Task: estimate the r2SCAN+rVV10 result for GaYCl in No. 164.
Answer: ΔHf -1.6 eV atom⁻¹

Task: estimate the r2SCAN+rVV10 result for tetragonal Ni3Ta.
Answer: ΔHf -0.3 eV atom⁻¹

Q: What does r²SCAN give for Zr2ON2 in C2/m?
A: The ΔHf is -2.4 eV atom⁻¹.

Task: estimate the r²SCAN result for Mg2CeGe2 in No. 123.
Answer: ΔHf -0.6 eV atom⁻¹

Q: What does r2SCAN+rVV10 give for rhombohedral MoB2?
A: The ΔHf is -0.5 eV atom⁻¹.
Experimentally, MoB2 (hexagonal, P6/mmm) has a formation enthalpy of -96.3 kJ/mol (298 K).

Q: What does LDA give for AuSc2 in No. 62?
A: The ΔHf is -0.7 eV atom⁻¹.

Q: What does r²SCAN give for β-Li3PO4 in Pmn21?
A: The ΔHf is -2.6 eV atom⁻¹.
In the lab, it shows a formation enthalpy of -2096 kJ/mol (powder, 298.15 K, evaluated thermochemical data).

Q: What does r²SCAN give for FeCa15S16 in No. 139?
A: The ΔHf is -2.3 eV atom⁻¹.